hexagonal MoSi2C3 (No. 186) was studied in PET-OMat-S (machine-learned potential) (remark: without LO-TO splitting), where its ω_max(Γ) equals 789 cm-1. Within DFT (LDA), SnSiO4 (Cmmm) (+6.75% shear strain between [001] and [010]) (remark: without LO-TO splitting) is found to have an ω_max(Γ) of 850 cm-1. tetragonal Cs2SrV4O12 (No. 123) was studied in DFT-PBEsol (remark: without LO-TO splitting), where its ω_max(Γ) equals 989 cm-1. Within MACE-MPA-0+D3(BJ) (machine-learned potential), Mo2Se3Te (P3m1) (-1.5% uniaxial strain along [11-20]) (remark: without LO-TO splitting) is found to have an ω_max(Γ) of 332 cm-1. Within DFT-PBE, Heusler TaRu2Al (Fm-3m) (at 15 GPa) (remark: without LO-TO splitting) is found to have an ω_max(Γ) of 326 cm-1. CuPt-ordered InGaSb2 (R3m) (+1% biaxial strain in the (0001) plane) was studied in DFT-PBEsol (remark: without LO-TO splitting), where its ω_max(Γ) equals 201 cm-1. Within DFT-PBEsol, tetragonal PtNi2 (No. 139) (cell parameters taken from FeNi2) (remark: without LO-TO splitting) is found to have an ω_max(Γ) of 341 cm-1. monoclinic In6As5Sb (No. 6) was studied in PET-MAD-S 1.6 (machine-learned potential) (remark: without LO-TO splitting), where its ω_max(Γ) equals 214 cm-1. Within DFT-PBEsol, MgCu2 (Fd-3m) (at 15 GPa) (remark: without LO-TO splitting) is found to have an ω_max(Γ) of 392 cm-1. hexagonal ordered Ta0.25Nb0.75S2 (No. 187) was studied in GFN1-xTB (tight binding) (remark: without LO-TO splitting), where its ω_max(Γ) equals 361 cm-1. Within DFT-r2SCAN, cubic MgAg2 (No. 227) (cell parameters taken from MgCu2) (remark: without LO-TO splitting) is found to have an ω_max(Γ) of 471 cm-1. Within EAM (force field), tetragonal Co9PtNi2 (No. 123) (remark: without LO-TO splitting) is found to have an ω_max(Γ) of 309 cm-1. Within GFN1-xTB (tight binding), Ti (P6/mmm) (+1% biaxial strain in the (10-10) plane) (remark: without LO-TO splitting) is found to have an ω_max(Γ) of 280 cm-1. Within DFT-PBE, rhombohedral ordered MgS0.6Se0.4 (No. 160) (remark: without LO-TO splitting) is found to have an ω_max(Γ) of 389 cm-1. Within PBE+D3(BJ), ice VIII (H2O) (I41/amd) (+1% biaxial strain in the (001) plane, other dimensions held) (remark: without LO-TO splitting) is found to have an ω_max(Γ) of 3454 cm-1. Experimentally, unstrained H2O (I41/amd) has a highest zone-centre phonon of 3477 cm⁻¹ (powder, 100 K, Raman scattering). orthorhombic TaSi (No. 65) was studied in DFT-PBEsol (remark: without LO-TO splitting), where its ω_max(Γ) equals 397 cm-1. B2 TiRu was studied in DFT-PBE (remark: without LO-TO splitting), where its ω_max(Γ) equals 220 cm-1. hexagonal zirconium(IV) selenide (No. 194) was studied in rVV10 (remark: without LO-TO splitting), where its ω_max(Γ) equals 247 cm-1. tetragonal InLiO (No. 123) (at p = 7.5 GPa) was studied in DFT-PBEsol (remark: without LO-TO splitting), where its ω_max(Γ) equals 391 cm-1. tetragonal AgCoAl (No. 107) (ε_biax = +4.5% in the (001) plane, all other strains zero) was studied in MACE-MPA-0 (machine-learned potential) (remark: without LO-TO splitting), where its ω_max(Γ) equals 245 cm-1. Within PET-OMat-S (machine-learned potential), TiWSe5 (I4mm) (remark: without LO-TO splitting) is found to have an ω_max(Γ) of 295 cm-1. Within PET-OMat-S (machine-learned potential), tetragonal Sr3ZnFe2O6 (No. 123) (remark: without LO-TO splitting) is found to have an ω_max(Γ) of 474 cm-1. Within DFT-PBE, InGaPAs (Pmm2) (+1.5% biaxial strain in the (001) plane, other dimensions held) (remark: without LO-TO splitting) is found to have an ω_max(Γ) of 294 cm-1. Within MACE-MPA-0 (machine-learned potential), monoclinic CaGe2SiS5 (No. 8) (remark: without LO-TO splitting) is found to have an ω_max(Γ) of 354 cm-1. cubic gallium monophosphide (No. 205) was studied in DFT-PBEsol (remark: without LO-TO splitting), where its ω_max(Γ) equals 369 cm-1. In the lab, GaP (zincblende, F-43m) shows a highest zone-centre phonon of 365 cm⁻¹ (quoted experimental phonon frequency). Mg3Zn2O5 (R-3m) was studied in DFT-PBE (remark: without LO-TO splitting), where its ω_max(Γ) equals 627 cm-1. Within optB88-vdW, rhombohedral NaLuSe2 (No. 166) (remark: without LO-TO splitting) is found to have an ω_max(Γ) of 185 cm-1. YCoPb5 (P4/mmm) was studied in PET-OMat-S (machine-learned potential) (remark: without LO-TO splitting), where its ω_max(Γ) equals 120 cm-1. Within DFT (LDA), rhombohedral ordered Sn0.125Ge0.125Si0.75 (No. 160) (at p = 2 GPa) (remark: without LO-TO splitting) is found to have an ω_max(Γ) of 499 cm-1. Within DFT-PBE, trigonal Al3As2Sb (No. 156) (remark: without LO-TO splitting) is found to have an ω_max(Γ) of 359 cm-1. Within PET-OMat-S (machine-learned potential), Sn3N4 (P31c) (remark: without LO-TO splitting) is found to have an ω_max(Γ) of 743 cm-1. monoclinic RuFeTe2Se2 (No. 10) (+0.5% isotropic strain within the (100) plane) was studied in DFT-PBE (remark: doubtful; without LO-TO splitting), where its ω_max(Γ) equals 284 cm-1.